First-principles data

Compound, Symmetry, System, Method, Result, experimental value
TeO3, R-3c, at 2 GPa, DFT (r2SCAN), lattice parameter a 4.894 Å; c-axis length 13.05 Å; D_calc 6.465 g/cm^3; mean nearest-neighbour distance 1.910 Å; min. O–1NN distance 1.910 Å; longest O–neighbour distance in the first coordination sphere 1.910 Å, "TeO3 (R-3c) at ambient pressure: a = 4.896, c = 13.022 Å (diffraction), density 5.07 g/cm³"
tetragonal Ti4Zr4SiGe3, "I4mm, tetragonal", -, DFT (r2SCAN), lattice parameter a 5.408 Å; c-axis length 14.78 Å; D_calc 6.166 g/cm^3; mean nearest-neighbour distance 2.728 Å, -
monoclinic ZnMg2O3, "C2/c, monoclinic", -, DFT (r2SCAN), "lattice parameter a 5.179 Å; unit-cell edge length b 8.957 Å; c-axis length 5.183 Å; D_calc 4.751 g/cm^3; mean nearest-neighbour distance 2.098 Å; ∠(a, c) of the conventional cell 109.6 deg", -
orthorhombic GaO, "Imm2, orthorhombic", -0.5% uniaxial strain along [010], DFT (r2SCAN), lattice parameter a 3.083 Å; unit-cell edge length b 8.110 Å; c-axis length 4.878 Å; D_calc 4.669 g/cm^3; mean nearest-neighbour distance 1.891 Å; min. O–1NN distance 1.891 Å, -
orthorhombic PdV, "Pmma, orthorhombic", +1.5% uniaxial strain along [100], DFT-PBEsol, lattice parameter a 4.387 Å; unit-cell edge length b 2.644 Å; c-axis length 4.734 Å; D_calc 9.517 g/cm^3; mean nearest-neighbour distance 2.644 Å; min. Pd–1NN distance 2.644 Å, -
triclinic SnCu2BeSeS3, "P1, triclinic", at 5 GPa, hybrid DFT (HSE06), lattice parameter a 5.286 Å; unit-cell edge length b 5.318 Å; c-axis length 6.376 Å; D_calc 4.899 g/cm^3; mean nearest-neighbour distance 2.179 Å; min. S–1NN distance 2.071 Å, -
LaSc5Al4, P4/mmm, -, DFT-PBEsol, lattice parameter a 3.338 Å; c-axis length 18.58 Å; D_calc 3.782 g/cm^3; mean nearest-neighbour distance 2.943 Å, -
monoclinic AuAgCl4, "C2/c, monoclinic", +2% biaxial strain in the (001) plane, r2SCAN+D3(BJ), lattice parameter a 12.67 Å; unit-cell edge length b 4.149 Å; c-axis length 12.90 Å; D_calc 5.023 g/cm^3; mean nearest-neighbour distance 2.372 Å; min. Au–1NN distance 2.306 Å, AuAgCl4 (C2/c): b = 4.101 Å (on the paper's own axes)
tetragonal AlNi2AgO4, "I-42m, tetragonal", +1.2% biaxial strain in the (110) plane, DFT (r2SCAN), lattice parameter a 4.861 Å; c-axis length 7.891 Å; D_calc 5.636 g/cm^3; mean nearest-neighbour distance 1.871 Å; min. Ag–1NN distance 2.305 Å; longest Ag–neighbour distance in the first coordination sphere 2.330 Å, -
monoclinic Ga4B2N4AsP, "Cm, monoclinic", -, DFT (r2SCAN), "lattice parameter a 5.717 Å; unit-cell edge length b 9.347 Å; c-axis length 5.716 Å; D_calc 5.388 g/cm^3; mean nearest-neighbour distance 1.797 Å; ∠(a, c) of the conventional cell 111.1 deg", -
tetragonal AgSrSi3, "I4mm, tetragonal", +1.2% biaxial strain in the (110) plane, DFT (r2SCAN), lattice parameter a 4.388 Å; c-axis length 10.37 Å; D_calc 4.652 g/cm^3; mean nearest-neighbour distance 2.694 Å; min. Ag–1NN distance 2.581 Å; longest Ag–neighbour distance in the first coordination sphere 2.583 Å, -
3R-NbSe2, "R3m, rhombohedral", -, r2SCAN+D3(BJ), lattice parameter a 3.458 Å; c-axis length 19.16 Å; D_calc 6.299 g/cm^3; mean nearest-neighbour distance 2.597 Å; average nearest-neighbor distance around Se (CN = 3) 2.598 Å, "a = 3.45, c = 18.88 Å (3R, phase reported at Nb excess x about 0.11); NbSe2 (P63/mmc): density 6.3 g/cm³"
orthorhombic SiC, "Imm2, orthorhombic", at 15 GPa, DFT (r2SCAN), lattice parameter a 3.024 Å; unit-cell edge length b 9.203 Å; c-axis length 4.401 Å; D_calc 3.261 g/cm^3; mean nearest-neighbour distance 1.729 Å; min. C–1NN distance 1.585 Å, "SiC (4H, P63mc) at ambient pressure: density 3.16 g/cm³"
tetragonal CuRh5, "P4/mmm, tetragonal", at 4 GPa, DFT (r2SCAN), lattice parameter a 2.677 Å; c-axis length 11.05 Å; D_calc 12.12 g/cm^3; mean nearest-neighbour distance 2.627 Å, -
ZrSi2C3, Pmm2, -, hybrid DFT (HSE06), lattice parameter a 3.217 Å; unit-cell edge length b 9.790 Å; c-axis length 4.634 Å; D_calc 4.174 g/cm^3; mean nearest-neighbour distance 1.945 Å, -
tetragonal AgZn3Ca8, "P422, tetragonal", -, DFT (r2SCAN), lattice parameter a 7.456 Å; c-axis length 6.694 Å; D_calc 2.787 g/cm^3; mean nearest-neighbour distance 3.213 Å, -